First-principles data

compound; space group; case; theory; remark; result; observed
orthorhombic Lu3NbO7; Cmmm; -; r2SCAN meta-GGA; -; energy of formation -3.57 eV/atom; -
gallium(III) phosphide; -; -; RPBE+D3; -; energy of formation -0.44 eV/atom; formation enthalpy -103.2 kJ/mol (298 K, tin solution calorimetry)
tetragonal Tl2SiBrI5; I4mm; -; MACE-MPA-0 (machine-learned potential); -; volume 39.4 Å³/atom; -
MoS2; -; sheet, +1% biaxial strain in its plane; non-SCC DFTB+LJ (tight binding); -; "energy relative to the unstrained cell 5.718 meV/atom; mean in-plane stress, positive in tension 2.829 N/m"; -
SiGe; Pmma; +2.4% biaxial strain in the (100) plane; MACE-MPA-0 (machine-learned potential); -; lowest optical phonon at the zone centre (negative if imaginary) 105.2 cm⁻¹; -
cubic silver(I) selenide; Fm-3m; (001)-plane biaxial strain: -2.4%; DFT (PBEsol); -; volume 21.4 Å³/atom; unstrained Ag2Se (P212121): volume 19.80 Å³/atom (diffraction)
hexagonal boron nitride; P-6m2; (0001)-plane biaxial strain: +3%; rev-vdW-DF2; doubtful; mean electron mass 0.83 m_e; -
Ge2Si3; R-3m; -; DFT (PBEsol); -; volume 21.0 Å³/atom; -
monoclinic HfGeSiO6; P2; -; r2SCAN meta-GGA; -; mean distance from the Hf site to its 4 nearest neighbours 1.927 Å; -
orthorhombic ordered InP0.5As0.5; Pmn21; -1% axial strain in the [100] direction; DFT (PBE); -; volume 27.7 Å³/atom; -
tetragonal Mo9PtNiCu; P4mm; -; DFT-LDA; doubtful: it includes the strain energy of another functional's geometry; energy of formation 0.06 eV/atom; -
monoclinic TiGeSi; P2; at 4 gigapascals; DFT (PBE); -; "lattice constant a 4.877 Å; lattice constant b 8.363 Å; lattice constant c 4.962 Å; density 5.597 g/cm³; mean distance to the nearest neighbour 2.573 Å; shortest distance from Si to its first shell of neighbours 2.566 Å"; -
rhombohedral HfZr2Nb2N5; R3m; (0001)-plane biaxial strain: +1.6%; r2SCAN meta-GGA; -; volume 11.6 Å³/atom; -
Co2PdSi6; P-3m1; -; r2SCAN meta-GGA; -; energy of formation -0.34 eV/atom; -
TiHf2NbSi4; Pmmm; -0.8% biaxial strain in the (100) plane; DFT (PBEsol); -; "density of states within about 0.2 eV of the Fermi level 0.518 states/eV per atom; energy relative to the unstrained cell 1.421 meV/atom; mean in-plane stress, positive in tension -1.727 GPa"; -
tetragonal ordered ZnS0.5Se0.5; P-4m2; (001)-plane biaxial strain: -2.4%; DFT (PBEsol); -; strain normal to the (001) plane 2.822 %; -
W3Pt; Pm-3m; on the lattice of Ni3Pt; DFT (PBEsol); -; "density of states within about 0.2 eV of the Fermi level 0.573 states/eV per atom; mean Fermi velocity 8.526 10⁵ m/s"; -
monoclinic HfZr2CN2; C2; -; DFT-LDA; -; density of states within about 0.4 eV of the Fermi level 0.273 states/eV per atom; -
L12 TiZn3; Pm-3m; -; r2SCAN meta-GGA; -; bulk modulus 113 GPa; -
tetragonal Cd2SnCuO4; P4mm; -; r2SCAN+D3(BJ); -; density of states within about 0.2 eV of the Fermi level 0.120 states/eV per atom; -
rhombohedral ScIn3O6; R3; +2% axial strain in the [11-20] direction; DFT-LDA; -; "energy relative to the unstrained cell 2.925 meV/atom; uniaxial stress, positive in tension 4.061 GPa"; -
tetragonal GaBP2; P-4m2; -; PET-OMat-S (machine-learned potential); without LO-TO splitting; top optical phonon 663 cm-1; -
orthorhombic MnFePtNi; Pmmm; -; TPSS; -; "density of states within about 0.2 eV of the Fermi level 1.025 states/eV per atom; spin polarisation near the Fermi level -49.63 %; largest spin moment on one atom 3.383 μB"; -
orthorhombic tin(IV) selenide; Ibam; +1% axial strain in the [100] direction; HSE06@PBE; doubtful: the k-points may have missed a band edge, or a crossing of bands; calculated smallest direct gap 2.367 eV; SnSe2 (phase not stated): smallest direct gap 1.97 eV (single crystal, 77 K, allowed direct transitions, n-type, optical absorption)